Al4CN2O (I-42m, no. 121) by SCAN -> formation energy per atom -1.6 eV per atom
MgHg2ZnS4 (R3m) by PET-OMAD-S (machine-learned potential) -> formation energy per atom -0.6 eV per atom
phase III potassium nitrate by DFT-r2SCAN -> formation energy per atom -1.1 eV per atom [lab value: KNO3 (Pnma): formation enthalpy -494.5 kJ/mol (298.15 K, National Bureau of Standards evaluation of thermochemical measurements)]
ScYN2 (P4/nmm, no. 129) by rSCAN (remark: doubtful: it includes the strain energy of another functional's geometry) -> formation energy per atom -2.1 eV per atom